Calculations on tetragonal Ta2Te [P4/nmm, tetragonal] with r2SCAN+rVV10 yield an exfoliation energy of 32.8 meV/Å², an exfoliation energy of 65 meV/atom, a layer states at Fermi level of 0.88 per eV per atom, a layer work function of 3.79 eV and a layer thickness between outermost nuclei of 7.62 Å.
Calculations on electron self-trapping in tetragonal SrCuTeF [P4/nmm, tetragonal] with DFT (r2SCAN) (remark: no self-trapped carrier was found) yield a trapping energy of 0.00 eV.
Calculations on tetragonal EuPtAs [I41md, tetragonal] with DFT (r2SCAN) yield a magnetic moment of 0.00 μB/atom. Measurements on it find a saturation moment per atom of 2.333 μB (tetragonal LaPtSi-type, single crystal, in a saturating field, 2 K, isothermal magnetisation).
With DFT (r2SCAN), we obtain for the (010) surface of FeSeS [Pmn21] (ending in Se over Fe, from the bulk band edges) an electron affinity of 4.04 eV.
With DFT (r2SCAN), we obtain for N_O–H_i in monoclinic ZrO2 [P21/c, monoclinic] a metastable transition level above valence band (+4/+3) of 0.68 eV, a metastable transition level above valence band (+3/+2) of 0.10 eV, a metastable transition level above valence band (+2/+1) of 1.24 eV and a metastable transition level above valence band (+1/0) of 0.63 eV.
With hybrid DFT (HSE06), we obtain for orthorhombic Sr3As4(010) [Fdd2, orthorhombic] (outermost layer SrAs, subsurface SrAs2, from the bulk band edges) an electron affinity of 2.60 eV.
With DD-RSH-CAM, we obtain for the Ge_P defect in monoclinic ZnP2 (site 4e at 0.08 0.74 0.89) a transition level above valence band (+1/0) of 0.41 eV, a transition level below conduction band (+1/0) of 1.05 eV, a transition level above valence band (0/-1) of 1.01 eV and a transition level below conduction band (0/-1) of 0.45 eV.
With DFT (r2SCAN), we obtain for cubic HoB12(111) [Fm-3m, cubic] (outermost layer 3 B, subsurface Ho and, on the other side, outermost layer 6 B, subsurface 3 B) a mean surface energy of 3.09 J/m² and a mean tensile surface stress averaged over directions of 0.9 N/m.